Computed values

* Al1 C3 Ta4 [P63/mmc, No. 194], -1.2% isotropic strain within the (0001) plane: DFT (PBEsol) volume 12.4 Å³ per atom [measured: unstrained Al1 C3 Ta4 (P63/mmc): volume 12.64 Å³/atom (293 K, diffraction)]
* B2 Mn1 [P6/mmm, No. 191], +1.5% isotropic strain within the (0001) plane: SevenNet-l3i5 (machine-learned potential) volume 7.5 Å³ per atom [measured: unstrained B2 Mn1 (P6/mmm): volume 7.93 Å³/atom (diffraction)]
* Al3 As7 Ga4 [R3m, No. 160]: PET-MAD-S 1.6 (machine-learned potential) volume 22.9 Å³ per atom
* Al4 In1 N6 Sc1 [P3m1, No. 156]: DFT (PBEsol) volume 11.9 Å³ per atom